Simulation summary

compound; symmetry; expt.; method; remark; volume [Å^3/atom]
In4Se3S; P21, #4; -; PBEsol+D3; -; 24.6
AgBiPCl; R3m, #160; -; PBEsol+D3; -; 22.4
IrCuAl4; I422, #97; -; DFT-PBE; -; 15.4
NiSO; R3m, #160; -; DFT (LDA); -; 12.3
BaCO3; Pnma; volume = 15.19 Å³/atom (diffraction); DFT (LDA); -; 14.5
Zr3C2; R-3c, #167; -; DFT (r2SCAN); -; 15.5
Ga2AlAsNP; C2221, #20; -; PET-OMAD-S (machine-learned potential); -; 17.1
Na2LiCu3Cl6; P31m; -; PET-OMat-S+D3(BJ) (machine-learned potential); -; 21.5
Tl6Al4Ga2S3Se9; Cm, #8; -; PBE+D3(BJ); -; 26.9
Al2B2AsP2Sb; P1; -; SevenNet-0 (machine-learned potential); -; 18.2
TiNbCN; P4/mmm, #123; -; DFT-PBE; -; 10.5
FeNiB2; Pmn21, #31; -; MACE-MPA-0 (machine-learned potential); doubtful: it relaxed to a cell whose proportions differ from the given one's by over 8%; 7.9
Sr4AlGa3Ge4; P-6m2, #187; -; DFT (r2SCAN); -; 25.0
beta-Ge3N4; -; -; DFT-PBE; -; 12.9
SnZnSi2O6; C2/c, #15; -; DFT-PBEsol; -; 13.4
Pb4Te3S; Pm-3m, #221; -; rev-vdW-DF2; -; 34.1
L10 NiFe; P4/mmm; volume = 11.49 Å³/atom (diffraction); DFT-PBEsol; -; 10.7
AlB2N2P; Imm2, #44; -; MACE-MPA-0 (machine-learned potential); -; 9.3
Li2BrCl; P4/mmm; -; DFT (LDA); -; 17.2
GeTiO3; R-3, #148; -; MACE-MPA-0 (machine-learned potential); -; 14.7
CdTlIn3As4Se; R3m, #160; -; DFT-PBE; -; 30.2
cubic perovskite CsSnF3; -; CsSnF3 (P21/c): volume = 22.72 Å³/atom (296 K, diffraction); DFT-PBEsol; -; 20.8
zincblende HgTe; -; volume = 33.85 Å³/atom (diffraction); PET-MAD-S 1.6 (machine-learned potential); -; 35.6
SnGe2Si2; Cm; -; DFT (LDA); -; 23.3